## rock-salt RbI [Fm3̄m, #225]
DFT (PBE) results
calculated minimum direct band gap: 3.769 eV
lab value: band gap = 6.1 eV (rocksalt)

## CdZnCl4, sheet
HSE06@PBE results
ionization potential (IP): 8.9 eV

## VSe [P6₃/mmc, #194], at the lattice parameters of NiSe
DFT (PBE) results
remark: doubtful
electronic DOS in a window of about ±0.2 eV centered on the Fermi energy: 1.019 states/eV per atom
Drude plasma frequency for light polarized in the basal plane: 3.601 eV
basal-plane resistivity scaling figure of merit (ρ_0λ): 13.57 10⁻¹⁶ Ω m²

## Si₅C₄Ge [R3m, #160], at p = 8 GPa
DFT (PBEsol) results
electronic DOS in a window of about ±0.2 eV centered on the Fermi energy: 0.124 states/eV per atom

## CrWB2 [Amm2], +1.2% biaxial strain in the (100) plane
DFT (PBEsol) results
electronic DOS in a window of about ±0.2 eV centered on the Fermi energy: 0.605 states/eV per atom
mean Fermi velocity ⟨v_F⟩: 4.015 10⁵ m/s
mean in-plane normal stress in the tension-positive convention: 7.550 GPa

## Ni₃NF₁₂ [Im3̄m, #229]
PBE+U results
unit cell dimension a: 7.589 angstrom

## ZnCdSi₂Se₆ [R3, #146]
DFT (PBE) results
remark: doubtful: it includes the strain energy of another functional's geometry
ΔH_f: -0.3 eV/atom

## beta-Mo₂N, (001)-plane biaxial strain: +2.4%
DFT (PBEsol) results
unit cell dimension a: 4.317 angstrom
lattice parameter c: 7.762 angstrom
theoretical density: 9.454 g/cm3
mean nearest-neighbor separation: 2.053 angstrom
shortest Mo nearest-neighbour distance: 2.053 angstrom
longest Mo bond length in the first coordination shell: 2.161 angstrom
lab value: unstrained Mo2N (tetragonal, I41/amd): a = 4.2, c = 8.01 Å; unstrained Mo2N (β, tetragonal, I41/amd): density = 9.3 g/cm³

## AlBiO4 [P3221]
DFT (PBE) results
average volume per atom: 17 Å3/atom

## NbTaPdTe₆, 2D sheet
DFT-LDA results
remark: doubtful
ΔH_f: -0.3 eV/atom

## Th3P4-type Hf₃N₄
HSE06@PBE results
calculated minimum direct band gap: 2.096 eV
lab value: band gap = 1.8 eV (cubic (c-Hf3N4))

## GaCl₃, 2D sheet
DFT (PBE) results
electron affinity (EA): 4.2 eV

## PtCdS2 [P4/mmm]
DFT (r2SCAN) results
ΔH_f: -0.3 eV/atom

## Ga₂In₂As₃Sb [Pm, #6]
DFT (PBEsol) results
unit cell dimension a: 5.956 angstrom
unit cell dimension b: 4.218 angstrom
lattice parameter c: 8.517 angstrom
theoretical density: 5.553 g/cm3
mean nearest-neighbor separation: 2.528 angstrom
β (conventional cell): 90.09 °

## NaAlI4, sheet
PBE0@PBE results
calculated minimum direct band gap: 3.571 eV

## CaC₂-I
HSE06@PBE results
calculated minimum direct band gap: 3.766 eV

## BiAuHg₂ [F4̄3m, #216]
DFT (PBEsol) results
electronic DOS in a window of about ±0.2 eV centered on the Fermi energy: 0.476 states/eV per atom
mean Fermi velocity ⟨v_F⟩: 8.139 10⁵ m/s

## MgCd₄Te₅ [R3m, #160]
PET-MAD-S 1.6 (machine-learned potential) results
ΔH_f: -0.7 eV/atom

## SnS₂ [I4̄2d, #122]
DFT-LDA results
m_h* (harmonic average over directions): 0.418 mₑ

## AlSc₃N₄ [Pm3̄m, #221]
DFT (PBE) results
theoretical density: 4.160 g/cm3
mean nearest-neighbor separation: 2.215 angstrom
unit cell dimension a: 4.431 angstrom
mean bond length between the Al site and its 6 nearest neighbours: 2.215 angstrom

## CoB₂O₄F [P3₂, #145]
DFT (r2SCAN) results
highest spin magnetic moment among all atomic sites: 1.830 Bohr magnetons

## Mo₃Se₅S, 2D sheet
DFT (r2SCAN) results
remark: doubtful
electron affinity (EA): 4.2 eV

## Hg₃AsSe₄I [P6₃mc, #186], at p = 4.5 GPa
DFT (PBEsol) results
remark: doubtful: the k-points may have missed a band edge, or a crossing of bands
electron band mass: 0.14 mₑ

## SnSi3Ge4 [R3m]
DFT (PBEsol) results
electronic DOS in a window of about ±0.2 eV centered on the Fermi energy: 0.049 states/eV per atom